Computed values

According to GFN1-xTB (tight binding), InGaAl2P4 (space group Pm) (3 + 3 superlattice) has an average volume per atom of 23 Å³ per atom.
According to GFN1-xTB (tight binding), SiGe (space group I-4m2) (m/n superlattice, m = 3, n = 3) has an average volume per atom of 23 Å³ per atom.
At the MACE-MPA-0 (machine-learned potential) level, the barium nickel phosphide BaNi2P2 (space group I4/mmm) shows an average volume per atom of 19 Å³ per atom.
At the Stillinger-Weber (force field) level, Hg4TeSSe2 (space group P3m1) (m/n superlattice, m = 2, n = 2) shows an average volume per atom of 29 Å³ per atom.
According to MACE-MPA-0+D3(BJ) (machine-learned potential), GaAlAsP (space group P-4m2) (m/n superlattice, m = 2, n = 2) has an average volume per atom of 21 Å³ per atom.
According to PBE+D3(BJ), the hafnium tin sulfide HfSn3S8 (space group Cm) has an average volume per atom of 23 Å³ per atom.
At the rigid-ion Morse (force field) level, the titanium tin oxide TiSnO4 (space group Cmmm) (m/n superlattice, m = 1, n = 1) shows an average volume per atom of 11 Å³ per atom.
At the PET-MAD-S 1.6 (machine-learned potential) level, intermetallic BaAgBi (space group P6_3/mmc) shows an average volume per atom of 33 Å³ per atom. When it is measured, the volume is 32.17 Å³/atom (293 K, diffraction).
At the PBEsol level, the magnesium zinc cadmium telluride MgZnCd2Te4 (space group Pmm2) (m/n superlattice, m = 2, n = 2) shows an average volume per atom of 32 Å³ per atom.
At the rev-vdW-DF2 level, SnGe3TeSe2S (space group Pm) (m/n superlattice, m = 1, n = 1) shows an average volume per atom of 25 Å³ per atom.
At the LDA level, the cadmium mercury selenide CdHgSe2 (space group P3m1) (m/n superlattice, m = 4, n = 4) shows an average volume per atom of 28 Å³ per atom.
According to MACE-MPA-0 (machine-learned potential), Mg2AuAgZnCd (space group P-6m2) (m/n superlattice, m = 1, n = 1) has an average volume per atom of 19 Å³ per atom.
At the PBE level, PbSnSTe (space group R3m) shows an average volume per atom of 30 Å³ per atom.
At the LDA level, InScGaAlO6 (space group R3) (2 + 2 superlattice) shows an average volume per atom of 10 Å³ per atom.
At the PBEsol level, CuAu-ordered Ga2SbAs (space group P-4m2) (m/n superlattice, m = 1, n = 1) shows an average volume per atom of 26 Å³ per atom.
According to LDA, CuAu-ordered Ga2PAs has an average volume per atom of 21 Å³ per atom.